Calculated properties

Formula	Symmetry	Theory	Result	experimental value
stannite-type CuZn₂InSe₄	-	HSE06 hybrid DFT	calculated direct band gap 1.48 eV	-
scheelite-type CsTcO4	I41/a	r2SCAN meta-GGA	calculated direct band gap 4.04 eV	-
chalcopyrite cadmium silicon arsenide	-	HSE06 hybrid DFT	calculated direct band gap 1.52 eV	band gap = 1.6 eV
PbZrO4	I41/a	HSE06 hybrid DFT	calculated direct band gap 2.94 eV; calculated band gap with SOC 2.97 eV	-
Na₃SiTe₃	P2₁/c	HSE06 hybrid DFT	calculated direct band gap 2.75 eV; calculated band gap with SOC 2.65 eV	-
spinel Y₂CdSe₄	Fd3̄m	HSE06 hybrid DFT	calculated direct band gap 1.48 eV; calculated band gap with SOC 1.33 eV	-
β-magnesium chloride	-	HSE06 hybrid DFT	calculated direct band gap 6.95 eV	MgCl2 (R-3m): band gap = 9.2 eV
Ag₂MgSiS₄	Pc	HSE06 hybrid DFT	calculated direct band gap 3.25 eV; calculated band gap with SOC 3.12 eV; crystal density 3.75 g/cm³; E_hull (compound itself excluded from the hull) -13 meV per atom	-
ZrI2	Pmn21	HSE06 hybrid DFT	calculated direct band gap 0.76 eV; calculated band gap with SOC 0.66 eV	band gap = 0.1 eV (β (WTe2 type), approximate, electrical)
Tl₃TaSe₂S₂	Fmm2	HSE06 hybrid DFT	calculated direct band gap 2.56 eV	-
Ga2AlN3	Imm2	HSE06 hybrid DFT	calculated direct band gap 3.77 eV	Ga2AlN3 (alloy, P63mc): band gap = 4.09 eV (film, photoluminescence peak)
CuMn₂O₅	C2/c	r²SCAN+U+rVV10	calculated direct band gap 1.07 eV	-
Ge₂SiS₆	Ibam	HSE06 hybrid DFT	calculated direct band gap 2.95 eV; calculated band gap with SOC 2.75 eV	-
BaCeO3	Pnma	HSE06 hybrid DFT	calculated direct band gap 4.18 eV; crystal density 6.39 g/cm³; E_hull (compound itself excluded from the hull) -39 meV per atom	optical gap = 4.1 eV (at an unstated temperature, by optical absorption spectroscopy), density = 6.355 g/cm³ (perovskite type, X-ray cell volume)
YSb₃S₆	P2₁/m	HSE06 hybrid DFT	calculated direct band gap 1.52 eV; calculated band gap with SOC 1.48 eV	-
YIn₃N₄	Cm	HSE06 hybrid DFT	calculated direct band gap 1.38 eV; calculated band gap with SOC 1.31 eV	-